First-principles data

Compound & Symmetry & System & Method & Result & experiment \\
\hline
V₃W₅ & No. 229 & -1.2% uniaxial strain along [111] & DFT-r2SCAN & lattice parameter along the a axis 6.190 angstrom; calculated density 15.01 g/cm^3; mean NN distance 2.652 angstrom; d_min(V–first shell) 2.652 angstrom; d_max from V to its first coordination shell 2.690 angstrom; ⟨ε⊥⟩ 0.398 % & - \\
Ti₆In₂N & No. 164 & at 1.5 GPa & DFT-r2SCAN & lattice parameter along the a axis 5.907 angstrom; length of lattice vector c 4.779 angstrom; calculated density 6.105 g/cm^3; mean NN distance 2.268 angstrom; d_min(Ti–first shell) 2.076 angstrom; d_max from Ti to its first coordination shell 2.076 angstrom & - \\
paramontroseite vanadium(IV) oxide & - & -1.6% biaxial strain in the (010) plane & DFT-r2SCAN & lattice parameter along the a axis 9.133 angstrom; lattice parameter b 2.844 angstrom; length of lattice vector c 4.731 angstrom; calculated density 4.483 g/cm^3; mean NN distance 1.835 angstrom; d_min(O–first shell) 1.819 angstrom & VO2 (Pnma): a = 9.446 Å (quoted from Muller and Joubert, on the paper's own axes); unstrained VO2 (paramontroseite, orthorhombic, Pnma): density = 4 g/cm³ \\
InGaSSe & No. 186 & - & r2SCAN+D3(BJ) & lattice parameter along the a axis 3.786 angstrom; length of lattice vector c 16.34 angstrom; calculated density 4.837 g/cm^3; mean NN distance 2.494 angstrom & - \\
NbRuGe & No. 187 & - & DFT-r2SCAN & lattice parameter along the a axis 4.271 angstrom; length of lattice vector c 2.914 angstrom; calculated density 9.614 g/cm^3; mean NN distance 2.599 angstrom & - \\
β-MoB & Cmcm & - & DFT-r2SCAN & lattice parameter along the a axis 3.146 angstrom; lattice parameter b 8.495 angstrom; length of lattice vector c 3.083 angstrom; calculated density 8.606 g/cm^3; mean NN distance 2.082 angstrom; d_min(B–first shell) 1.847 angstrom & a = 3.142, b = 8.496, c = 3.072 Å (on the paper's own axes), density = 8.4 g/cm³ (β) \\
MoRh₆Sn & No. 123 & -2% biaxial strain in the (001) plane & DFT-r2SCAN & lattice parameter along the a axis 3.796 angstrom; length of lattice vector c 7.944 angstrom; calculated density 12.07 g/cm^3; mean NN distance 2.674 angstrom; d_min(Mo–first shell) 2.671 angstrom; d_max from Mo to its first coordination shell 2.684 angstrom & - \\
C₁₈H₁₀Cl₂O₂S₂ & No. 2 & at 0.5 GPa & HSE06+D3 & lattice parameter along the a axis 3.868 angstrom; lattice parameter b 8.749 angstrom; length of lattice vector c 11.17 angstrom; calculated density 1.739 g/cm^3; mean NN distance 1.263 angstrom; d_min(O–first shell) 1.224 angstrom & C18H10Cl2O2S2 (P-1): a = 3.861, b = 8.825, c = 11.232 Å (single crystal, 130 K, single-crystal X-ray diffraction, on the paper's own axes) \\
ordered GaP₀.₂Sb₀.₈ & No. 82 & at 3 GPa & DFT-r2SCAN & lattice parameter along the a axis 9.322 angstrom; length of lattice vector c 5.903 angstrom; calculated density 5.610 g/cm^3; mean NN distance 2.476 angstrom; average nearest-neighbor distance at the 4-coordinate Ga site 2.558 angstrom & - \\
Pt₃Se₄ & No. 166 & at 1 GPa & DFT-r2SCAN & lattice parameter along the a axis 3.746 angstrom; length of lattice vector c 34.97 angstrom; calculated density 10.56 g/cm^3; mean NN distance 2.474 angstrom; average nearest-neighbor distance at the 3-coordinate Se site 2.479 angstrom & - \\
Sc4ZrAg & P4/mmm & +1.6% biaxial strain in the (001) plane & DFT-r2SCAN & lattice parameter along the a axis 3.292 angstrom; length of lattice vector c 12.94 angstrom; calculated density 4.487 g/cm^3; mean NN distance 3.075 angstrom; d_min(Zr–first shell) 3.194 angstrom; d_max from Zr to its first coordination shell 3.292 angstrom & - \\
ordered NbMo₂.₅W₂.₅ & No. 13 & +0.5% biaxial strain in the (001) plane & DFT-r2SCAN & lattice parameter along the a axis 6.385 angstrom; lattice parameter b 6.398 angstrom; length of lattice vector c 10.04 angstrom; calculated density 13.54 g/cm^3; mean NN distance 2.738 angstrom; d_min(Mo–first shell) 2.711 angstrom & - \\
HfZr3STe7 & P3m1 & - & r2SCAN+D3(BJ) & lattice parameter along the a axis 3.937 angstrom; length of lattice vector c 26.60 angstrom; calculated density 6.405 g/cm^3; mean NN distance 2.840 angstrom; d_min(Hf–first shell) 2.872 angstrom; d_max from Hf to its first coordination shell 2.872 angstrom & - \\
Mo₅Cr & No. 12 & - & DFT-r2SCAN & lattice parameter along the a axis 9.824 angstrom; lattice parameter b 3.112 angstrom; length of lattice vector c 6.215 angstrom; calculated density 9.794 g/cm^3; mean NN distance 2.669 angstrom; ∠(a, c) of the conventional cell 108.4 degrees & - \\
Mg7NiO8 & P4/mmm & - & DFT-r2SCAN & lattice parameter along the a axis 4.193 angstrom; length of lattice vector c 8.378 angstrom; calculated density 4.023 g/cm^3; mean NN distance 2.088 angstrom & - \\
ZrTiFe₂Ir₂Al₂ & No. 115 & - & DFT-r2SCAN & lattice parameter along the a axis 4.285 angstrom; length of lattice vector c 6.086 angstrom; calculated density 10.24 g/cm^3; mean NN distance 2.610 angstrom & - \\
TiAl₅TaMn₂ & No. 8 & - & DFT-r2SCAN & lattice parameter along the a axis 9.652 angstrom; lattice parameter b 3.072 angstrom; length of lattice vector c 9.231 angstrom; calculated density 6.089 g/cm^3; mean NN distance 2.532 angstrom; ∠(a, c) of the conventional cell 109.3 degrees & - \\
alpha-quartz germanium(IV) oxide & - & - & DFT-HSE06 & lattice parameter along the a axis 5.064 angstrom; length of lattice vector c 5.692 angstrom; calculated density 4.123 g/cm^3; mean NN distance 1.736 angstrom; d_min(O–first shell) 1.736 angstrom; d_max from O to its first coordination shell 1.741 angstrom & a = 4.987, c = 5.652 Å (alpha-quartz type, 300 K, diffraction), density = 4.25 g/cm³ (hexagonal, 298 K) \\
LaY₂Co₄Ga₂ & No. 12 & +0.75% uniaxial strain along [001] & DFT-r2SCAN & lattice parameter along the a axis 10.24 angstrom; lattice parameter b 4.175 angstrom; length of lattice vector c 8.063 angstrom; calculated density 6.795 g/cm^3; mean NN distance 2.556 angstrom; d_min(La–first shell) 2.676 angstrom & - \\
silver tetrachloroaurate (AgAuCl₄) & No. 12 & - & HSE06+D3 & lattice parameter along the a axis 7.536 angstrom; lattice parameter b 6.832 angstrom; length of lattice vector c 7.521 angstrom; calculated density 4.438 g/cm^3; mean NN distance 2.342 angstrom; ∠(a, c) of the conventional cell 120.3 degrees & - \\
Ge₃Te₄ & No. 166 & at 2 GPa & r2SCAN+rVV10 & lattice parameter along the a axis 3.958 angstrom; length of lattice vector c 40.54 angstrom; calculated density 6.596 g/cm^3; mean NN distance 2.801 angstrom; d_min(Ge–first shell) 2.756 angstrom; d_max from Ge to its first coordination shell 3.025 angstrom & - \\
Ta3Mn8Zn & P3m1 & - & DFT-PBEsol & lattice parameter along the a axis 4.699 angstrom; length of lattice vector c 7.762 angstrom; calculated density 11.72 g/cm^3; mean NN distance 2.438 angstrom & - \\
RuInO4 & P21/c & - & DFT-r2SCAN & lattice parameter along the a axis 5.685 angstrom; lattice parameter b 4.757 angstrom; length of lattice vector c 5.603 angstrom; calculated density 6.551 g/cm^3; mean NN distance 1.964 angstrom; ∠(a, c) of the conventional cell 110.6 degrees & - \\
monoclinic nickel tungsten oxide & - & +2% biaxial strain in the (010) plane & DFT-r2SCAN & lattice parameter along the a axis 4.678 angstrom; lattice parameter b 5.563 angstrom; length of lattice vector c 5.018 angstrom; calculated density 7.797 g/cm^3; mean NN distance 1.893 angstrom; d_min(O–first shell) 1.816 angstrom & NiWO4 (P2/c): a = 4.6, b = 5.666, c = 4.912 Å (powder X-ray diffraction, on the paper's own axes) \\